Cd2Sn2P3Sb in C2 was studied in r²SCAN0, where its computed minimum direct band gap equals 1.540 eV. CoITe in Pmmn (uniaxial [100] strain of +2.4%, laterally clamped) was studied in DFT-LDA (remark: without LO-TO splitting), where its ω_max(Γ) equals 247 1/cm. O6SbScSr2 in I4/m (under biaxial strain of -0.8% in the (110) plane) was studied in HSE06 hybrid DFT, where its computed minimum direct band gap equals 5.760 eV. Within DFT-LDA, Al2GaIn2Sb5 in Imm2 is found to have an enthalpy of formation of -0.1 eV/atom. Within HSE06 hybrid DFT, Ce3O8Sn in Pm-3m is found to have a mass density of 7.332 g/cm³, a ⟨dNN⟩ of 2.265 Å, a unit-cell parameter a of 5.326 Å, a mean interatomic distance between cerium and its 8 nearest neighbouring atoms of 2.328 Å and a mean interatomic distance between tin and its 8 nearest neighbouring atoms of 2.244 Å. Within r2SCAN meta-GGA, AuNTi3 in P6_3/mmc is found to have a bulk resistivity at room temperature of 65 μΩ-cm. Within DFT (PBEsol), AuPd2Sn in P3m1 is found to have a C13 of 137.9 GPa, a C33 of 205.5 GPa, a C44 of 27.03 GPa, an isotropically averaged Drude plasma energy of 5.301 eV, an ab-plane unscreened plasma frequency of 5.491 eV and an intraband plasma energy for polarisation parallel to the c axis of 4.899 eV. Within r2SCAN meta-GGA, MgSiO3 (magnesium metasilicate) in C2/m (under biaxial strain of +0.8% in the (001) plane) (remark: without LO-TO splitting) is found to have an ω_max(Γ) of 1043 1/cm. Experiment gives unstrained MgSiO3 (R-3) a highest zone-centre phonon of 802 cm⁻¹ (powder, 293 K, Raman spectroscopy). Within AFQMC, B2GeMgO6 in R-3 is found to have an E_coh of 5.956 eV/atom. Hg3S2Se in C2/c was studied in r2SCAN meta-GGA (remark: without LO-TO splitting), where its ω_max(Γ) equals 350 1/cm. CsCaSb in P4/nmm was studied in DFT (PBEsol), where its θD from the mean sound velocity equals 149.7 K. Mo2NbSi8W in P4/mmm was studied in HSE06 hybrid DFT, where its enthalpy of formation equals -0.5 eV/atom. Within MGGAC, Ga3GdO6 in R3 (uniaxial [0001] strain of +2.4%, laterally clamped) is found to have a largest atomic spin magnetic moment of 6.794 μ_B. Within r²SCAN+D3(BJ)-ATM, Cu2GaInS4 in I-4 (shear strain of +3.6% between the [001] and [110] directions) is found to have an energy difference ΔE with respect to the unstrained lattice of 3.612 meV atom⁻¹ and a σ_shear of 1.635 GPa. Ag2O (argentous oxide) in Fm-3m was studied in MACE-MPA-0 (machine-learned potential), where its V/N equals 16 Å3/atom. Measurements on Ag2O (Pn-3m) find a volume of 17.98 Å³/atom (diffraction). Within EAM (force field), CoPd7 in I4/mmm is found to have an isotropic shear modulus μ (Hill approximation) of 55.45 GPa, an isotropic Young's modulus in the Voigt–Reuss–Hill (VRH) scheme of 152.3 GPa, a C11 of 243.5 GPa, a C12 of 180.1 GPa, a C13 of 178.4 GPa and a C33 of 241.9 GPa. Within HSE06 hybrid DFT, RuO2 (ruthenium oxide) in P4_2/mnm (shear strain of +1.8% between the [110] and [001] directions) is found to have an electronic DOS in a window of about ±0.2 eV centered on the Fermi energy of 0.193 states/eV per atom. Within r2SCAN meta-GGA, HfO8SrV2 in C2/m (under uniaxial strain of -0.75% in the [001] direction) is found to have a static dielectric constant κ of 13. Within DFT (PBEsol), Ag2HgS2Se2Sn in Fmm2 is found to have an isotropic shear modulus μ (Hill approximation) of 14.22 GPa, an isotropic Young's modulus in the Voigt–Reuss–Hill (VRH) scheme of 39.39 GPa, a Hill-averaged Poisson ratio of 0.385, a longitudinal acoustic velocity (polycrystalline average) of 3.517 km/s, a vt (polycrystal) of 1.521 km/s and a θD from the mean sound velocity of 173.6 K. BrIN2Sr4 in R-3m was studied in r2SCAN meta-GGA (remark: without LO-TO splitting), where its ω_max(Γ) equals 427 1/cm. Li2CdSnS4 in I-42m was studied in DFT-LDA, where its computed band gap Eg equals 1.7 eV. Experiment gives Li2CdSnS4 (orthorhombic, Pmn21) a band gap of 3.26 eV. Ge3Sn2SeTe4 in I4mm was studied in HSE06 hybrid DFT, where its computed band gap Eg equals 0.2 eV. Hg4SSe2Te in I-42m was studied in DFT (PBEsol), where its V/N equals 29 Å3/atom. BaCa4Cd in P4/mmm (under biaxial strain of +3% in the (001) plane) was studied in DFT (PBEsol) (remark: doubtful), where its energy difference ΔE with respect to the unstrained lattice equals 5.255 meV atom⁻¹.